## LiTlPaCl6 [P-31c]
r²SCAN+rVV10 results
calculated minimum direct band gap: 1.31 eV
calculated band gap with SOC: 1.02 eV

## C4H14Br2N2NiO6 [P21/c]
HSE results
calculated minimum direct band gap: 5.95 eV

## SnPaBr6 [#12]
HSE results
calculated minimum direct band gap: 3.10 eV

## C15H17N3 [P-1]
HSE results
calculated minimum direct band gap: 3.60 eV
calculated band gap with SOC: 3.55 eV

## Sr2NF [#227]
GW (G0W0 from r²SCAN) results
calculated minimum direct band gap: 2.85 eV
quasiparticle weight at the valence band maximum: 0.73
quasiparticle weight at the conduction band minimum: 0.82
calculated band gap with SOC: 2.83 eV
calculated SOC-corrected minimum direct gap: 2.84 eV

## GaCuSeS [#24]
HSE results
calculated minimum direct band gap: 1.74 eV
calculated band gap with SOC: 1.73 eV
experimental value: GaCuSeS (I-42d): band gap = 2.08 eV (experimental value quoted from Samanta)

## meridianiite (MgSO4·11H2O)
r²SCAN+rVV10 results
calculated minimum direct band gap: 5.80 eV

## ordered Cs0.5Rb0.5RuO4 [#12]
HSE results
calculated minimum direct band gap: 1.57 eV